vdW-DF run on Ge5Si in P3m1, neutral vacancy on the Si sublattice (V(Si)), in the germanium-rich limit, using a cell of 24 atoms (remark: doubtful: it includes the strain energy of another functional's geometry) finished: E_f = 1.4 eV
WC run on AlGa2Li3S5O in Cm finished: enthalpy of mixing ΔH_mix from the C2/m end members Li3Ga2AlO6 and Li3Ga2AlS6 = 78.25 meV atom⁻¹
DFT-LDA run on Sn2VS6 in C2/m finished: theoretical energy gap = 0.0 eV
PBEsol+D3(BJ) run on BiSbS3 in P-1, neutral Li interstitial, 30-atom cell, from the pure elements (remark: doubtful: it includes the strain energy of another functional's geometry) finished: E_f = -1.4 eV
rev-vdW-DF2 run on SnGe3SSe3 in R3m finished: conduction-band effective mass = 0.18 m_0
DFT-LDA run on Al2GaPAs2 in Cm, Se substitutional on P (Se(P)), 1 out of 6 (remark: doubtful: it includes the strain energy of another functional's geometry) finished: substitution energy E_sub = 0.6 eV
SevenNet-l3i5 (machine-learned potential) run on SnCuAu2 in P4mm finished: volume = 19 Å³ per atom
GGA-PBEsol run on MoWN2 in Pmm2 finished: lattice constant a = 2.844 Å, b = 2.849 Å, c-axis lattice parameter = 9.858 Å, density ρ = 12.80 g/cm^3, mean nearest-neighbour distance = 2.163 Å, minimum nearest-neighbour distance = 2.143 Å
MEAM (force field) run on Pd in Fm-3m, neutral Pd interstitial, 27-atom cell, from the pure elements finished: E_f = 7.1 eV
GGA-PBE run on Ga2PSb in P3m1, (11-20) face, 6.2 Å thick film finished: mean nearest-neighbour distance = 2.440 Å, film thickness (nucleus to nucleus) = 4.915 Å, minimum nearest-neighbour distance = 2.335 Å
PET-OMat-S (machine-learned potential) run on NaTl-type CdLi, (111) face, 3.8 Å thick film (remark: doubtful) finished: surface energy γ = 0.8 J/m²
MACE-MPA-0 (machine-learned potential) run on Sn2GeSi5 in R3m finished: elastic constant C44 = 27.66 GPa, Hill-averaged Poisson ratio = 0.312, Vickers hardness predicted by an empirical model = 4.685 GPa
PBE+D3(BJ) run on TiSnSe4 in P-3m1, neutral Sn-on-Ti antisite, 24-atom cell, from the pure elements finished: E_f = 2.4 eV
GGA-PBEsol run on Nb3Hf2CN4 in Cm finished: DOS near EF (about ±0.4 eV) = 0.352 states/eV per atom
r²SCAN run on Zr4N4Cl3I, 2D slab finished: conduction-band effective mass = 0.35 m_0
HSE06@PBE run on ZnBeO2 in I-42d, (110) face, 4.5 Å thick film finished: theoretical energy gap = 4.6 eV
PW91 run on Sc6InN7 in C2/m, neutral Sc vacancy (site 3 of 3), 42-atom cell, from the pure elements (remark: doubtful: it includes the strain energy of another functional's geometry) finished: E_f = 9.1 eV
rev-vdW-DF2 run on Cu2Sb-type manganese aluminum germanide, (100) face, 9.7 Å thick film (remark: doubtful: it includes the strain energy of another functional's geometry) finished: surface energy γ = 1.6 J/m²
r²SCAN run on HfSe2 in P63/mmc, sheet, 1 layer finished: E_vac − E_VBM = 6.7 eV
GGA-PBEsol run on PbSnSeTe in P4/nmm, (100) face, 8.8 Å thick film finished: E_vac − E_VBM = 4.4 eV
GGA-PBE run on Ga2In3As5 in Cm, (010) face, 6.4 Å thick film finished: conduction band minimum below the vacuum level = 4.5 eV
GGA-PBEsol run on orthorhombic KCNS finished: volume = 21 Å³ per atom; vs measured: volume 20.93 Å³/atom (diffraction)
GGA-PBE run on Ta3Ge4Si2 in C222 finished: DOS near EF (about ±0.2 eV) = 0.377 states/eV per atom
GGA-PBE run on YSc5N6 in C2/m finished: minimum nearest-neighbour distance = 2.195 Å